First-principles data

[DFT (PBEsol)] NiCoFe (space group Imm2): atomic volume = 10.7 Å^3/atom
[DFT (LDA)] cubic SrTiO3 (space group Pm-3m): atomic volume = 11.5 Å^3/atom; vs expt.: volume 11.91 Å³/atom (diffraction)
[DFT (PBEsol)] In2Hg (space group I4/mmm): atomic volume = 24.5 Å^3/atom
[EAM (force field)] Au3AgMg4 (space group Im-3m): atomic volume = 19.2 Å^3/atom
[DFT (PBE)] Lu2InAl2As (space group Amm2): atomic volume = 21.3 Å^3/atom
[DFT (PBE)] Au2P3TeI2 (space group Pm): atomic volume = 28.6 Å^3/atom
[MACE-MPA-0 (machine-learned potential)] Al2GaSb3 (space group Imm2): atomic volume = 29.9 Å^3/atom
[PET-OMat-S (machine-learned potential)] IrRuSi4 (space group R-3m): atomic volume = 15.5 Å^3/atom
[PET-OMat-S (machine-learned potential)] Al2PAs (space group R3m): atomic volume = 22.2 Å^3/atom
[DFT (PBE)] Sn4Ge2HfSiO16 (space group Fmmm): atomic volume = 11.3 Å^3/atom
[PET-OMat-S (machine-learned potential)] GeO2 (space group I41/amd): atomic volume = 10.8 Å^3/atom; vs expt.: GeO2 (P42/mnm): volume 9.23 Å³/atom (diffraction)
[MACE-MPA-0 (machine-learned potential)] CuNbO3 (space group R-3c): atomic volume = 11.6 Å^3/atom; vs expt.: CuNbO3 (C2/m): volume 13.54 Å³/atom (diffraction)